Computed values

1. BiFePb$_{2}$O$_{6}$ [Fm$\bar{3}$m]: MS1 (remark: doubtful) volume 13.8 Å³/atom
2. V$_{3}$Se$_{4}$ [P$\bar{1}$], +0.75% uniaxial deformation along [100]: MACE-MPA-0 (machine-learned potential) volume 18.5 Å³/atom; vs expt.: unstrained V3Se4 (C2/m): volume = 18.24 Å³/atom (diffraction)
3. TaLuSe$_{4}$ [P2/c], pressurized to 1 GPa: HSE06 volume 24.1 Å³/atom
4. SnSc$_{2}$CdO$_{6}$ [R3], +1% uniaxial deformation along [0001]: PBEsol volume 12.3 Å³/atom
5. NiAs-type BaO [P63/mmc], -1% biaxial strain in the (10-10) plane: rigid-ion Morse (force field) volume 20.7 Å³/atom
6. W$_{3}$Ta [Immm], +1.5% equibiaxial strain in (100): PET-OMAD-S (machine-learned potential) volume 16.4 Å³/atom
7. VGaNi$_{3}$Se$_{8}$ [R3m]: PET-OMat-S (machine-learned potential) volume 20.0 Å³/atom
8. rutile GeO2 [P42/mnm]: PBEsol volume 9.4 Å³/atom; vs expt.: volume = 9.26 Å³/atom (diffraction)